Computed values

BaPtBiO₆ in P3̄1c, no. 163 / DFT-r2SCAN / energy per atom referenced to the P312 atomic arrangement -0.828 meV atom⁻¹
LaIrAs in I41md, -4.5% uniaxial strain along [100] / DFT-PBEsol / average volume per atom 21.3 Å3/atom
Cd₆S₅Te in R3, no. 146 / EV93 / electron effective mass m* 0.17 m_e
La₄FeCuCo₂Ge₈ in Cm, no. 8 / DFT-HSE06 / average volume per atom 19.3 Å3/atom
MgCd3SeTe3 in Amm2 / PET-MAD-S 1.6 (machine-learned potential) / E_form -0.75 eV atom⁻¹
Cu2Sb-type MnAlGe in P4/nmm, no. 129, uniaxial strain ε = -1% along [100] / DFT-r2SCAN / net magnetization 0.79 μ_B/atom [observed: MnAlGe (P4/nmm): net moment 0.567 μB/atom (extrapolated to 0 K, by magnetisation measurements, on a single crystal)]
LiTaO₂ in P6₃/mmc, no. 194 / SevenNet-0+D3(BJ) (machine-learned potential) / G_Hill 54.15 GPa / Young's modulus (Voigt–Reuss–Hill average) 147.7 GPa / elastic modulus C11 317.3 GPa / elastic modulus C12 209.4 GPa / elastic modulus C13 91.53 GPa / elastic modulus C33 255.0 GPa
MnW₃Co₈ in P4̄m2, no. 115, with the lattice vectors of NbW₃Co₈ / DFT-PBEsol / net magnetization 0.65 μ_B/atom
SiSn in P3̄m1, no. 164, [112̄0] axis strained by +2%, remaining dimensions unchanged / PBE0 (remark: doubtful) / theoretical minimum vertical band gap 1.313 eV
CdAs₂ in I4₁22, no. 98, -0.8% biaxial strain parallel to (100) / DFT-HSE06 / average volume per atom 25.3 Å3/atom
Hg3Mg5S7Se in P3m1, -1% biaxial strain in the (0001) plane / DFT-PBEsol / theoretical Eg 0.60 eV
HfVIr₆ in Fm3̄m, no. 225 / SevenNet-0 (machine-learned potential) / average volume per atom 14.9 Å3/atom